{"compound": "TlSrPuCl6", "space_group": "#163", "method": "r²SCAN+U", "volume [Å³ per atom]": 34.8}
{"compound": "Nd2NCl2F", "space_group": "#72", "method": "r2SCAN", "volume [Å³ per atom]": 19.3}
{"compound": "NbPtGa", "space_group": "P63/mmc", "method": "r2SCAN", "volume [Å³ per atom]": 15.8}
{"compound": "Y2Zn3Ga5", "space_group": "#72", "method": "r2SCAN", "volume [Å³ per atom]": 18.1}
{"compound": "Nb2PtZn3", "space_group": "P63/mmc", "method": "r2SCAN", "volume [Å³ per atom]": 15.1}
{"compound": "LaFeNi4", "space_group": "P-6m2", "method": "r2SCAN", "volume [Å³ per atom]": 14.4}
{"compound": "BaLa2Co3O9", "space_group": "#8", "method": "r²SCAN+U", "volume [Å³ per atom]": 11.8}
{"compound": "Si3As4", "space_group": "#215", "method": "r2SCAN", "volume [Å³ per atom]": 21.6}
{"compound": "Mg3Ag4Ga", "space_group": "#71", "method": "r2SCAN", "volume [Å³ per atom]": 17.8}
{"compound": "VAlB4", "space_group": "P6/mmm", "method": "r2SCAN", "volume [Å³ per atom]": 8.2}
{"compound": "Ag2Sc2PuS6", "space_group": "#12", "method": "r2SCAN", "volume [Å³ per atom]": 22.1}
{"compound": "Ca2La2Pd3", "space_group": "#166", "method": "r2SCAN", "volume [Å³ per atom]": 26.4}
{"compound": "BaPd3Bi2", "space_group": "C2/m", "method": "r2SCAN", "volume [Å³ per atom]": 24.2}
{"compound": "Na2Ce3Br8", "space_group": "#1", "method": "r²SCAN+U", "volume [Å³ per atom]": 33.3}
{"compound": "Sr2AgZn", "space_group": "#123", "method": "r2SCAN", "volume [Å³ per atom]": 29.5}
{"compound": "Rh5Al2As", "space_group": "#55", "method": "r2SCAN", "volume [Å³ per atom]": 13.7}
{"compound": "La6As3PS2", "space_group": "C2/m", "method": "r²SCAN+rVV10", "volume [Å³ per atom]": 27.7}
{"compound": "CaAgSb", "space_group": "P-62m", "measured": "CaAgSb (Pnma): volume = 24.75 Å³/atom (diffraction)", "method": "r2SCAN", "volume [Å³ per atom]": 24.8}
{"compound": "RbInThBr6", "space_group": "#163", "method": "r²SCAN+rVV10", "volume [Å³ per atom]": 41.0}
{"compound": "K2Sr3Si3O10", "space_group": "C2/c", "method": "r2SCAN", "volume [Å³ per atom]": 14.5}
{"compound": "ScNbPt6", "space_group": "#123", "method": "r2SCAN", "volume [Å³ per atom]": 15.7}
{"compound": "SrCu2Au10", "space_group": "#69", "method": "r2SCAN", "volume [Å³ per atom]": 18.3}
{"compound": "MgGe4V2O12", "space_group": "#1", "method": "r²SCAN+U", "volume [Å³ per atom]": 12.0}
{"compound": "LaPd4Zn2Al", "space_group": "R-3m", "method": "r2SCAN", "volume [Å³ per atom]": 17.4}